{"formula": "LiBrF6", "sg": "R-3m", "xc": "LDA", "volume [Å³ per atom]": 13.8}
{"formula": "MgPd5Sn", "sg": "P4/mmm", "xc": "LAK", "remark": "doubtful: it includes the strain energy of another functional's geometry", "energy of formation [eV per atom]": -0.38}
{"formula": "PbLa3Te4", "sg": "Cmmm", "xc": "PBEsol", "volume [Å³ per atom]": 33.0}
{"formula": "LiZr3O6", "sg": "Cm", "xc": "MACE-MPA-0 (machine-learned potential)", "bulk modulus [GPa]": 125}
{"formula": "V2MoO8", "sg": "Cmm2", "xc": "r2SCAN", "volume [Å³ per atom]": 13.0, "observed": "volume = 13.18 Å³/atom (diffraction)"}
{"formula": "Mg3CdO4", "sg": "R-3m", "xc": "PBEsol", "mean electron mass [electron masses]": 0.36}
{"formula": "O3-LiCrO2", "case": "-1.6% uniaxial strain along [0001]", "xc": "MACE-MPA-0 (machine-learned potential)", "remark": "not the ground state; without LO-TO splitting", "top optical phonon [cm⁻¹]": 517, "observed": "unstrained LiCrO2 (R-3m): highest zone-centre phonon = 589 cm⁻¹ (powder, Raman scattering at ambient conditions)"}
{"formula": "GdSH", "sg": "P-6m2", "xc": "PBEsol", "mean electron mass [electron masses]": 0.66}
{"formula": "Cs2NaMnH6", "sg": "P-3m1", "case": "-1.5% biaxial strain in the (0001) plane", "xc": "MACE-MPA-0 (machine-learned potential)", "energy relative to the unstrained cell [meV/atom]": 1.431, "mean in-plane stress, positive in tension [GPa]": -0.810}
{"formula": "Hf4N3", "sg": "R-3m", "case": "+1.5% biaxial strain in the (0001) plane", "xc": "MACE-MPA-0 (machine-learned potential)", "volume [Å³ per atom]": 13.5}
{"formula": "V4Cr", "sg": "R-3m", "case": "-3% uniaxial strain along [0001], other dimensions held", "xc": "PBEsol", "density of states within about 0.2 eV of the Fermi level [states/eV per atom]": 1.402, "energy relative to the unstrained cell [meV/atom]": 10.62, "uniaxial stress, positive in tension [GPa]": -8.545}
{"formula": "Fe6Cu3PdNi2", "sg": "P4/mmm", "case": "-2.25% biaxial strain in the (001) plane", "xc": "HSE06", "density of states within about 0.4 eV of the Fermi level [states/eV per atom]": 0.401, "spin polarisation near the Fermi level [%]": -46.04, "largest spin moment on one atom [μB]": 3.223}
{"formula": "La2Cu2O5", "sg": "Pbam", "case": "-1.6% biaxial strain in the (100) plane", "xc": "PET-MAD-S 1.6 (machine-learned potential)", "energy relative to the unstrained cell [meV/atom]": 4.544, "mean in-plane stress, positive in tension [GPa]": -3.671}
{"formula": "CdHgZn3Te5", "sg": "R3m", "xc": "PBEsol", "hole mass (harmonic mean over directions) [m_e]": 0.109}
{"formula": "HfTa3", "sg": "Fm-3m", "xc": "HSE06", "density of states within about 0.2 eV of the Fermi level [states/eV per atom]": 1.149, "mean Fermi velocity [10⁵ m/s]": 5.500}
{"formula": "As3Cl14Br", "sg": "I4/m", "xc": "r2SCAN", "remark": "doubtful", "hole mass (harmonic mean over directions) [m_e]": 6.411}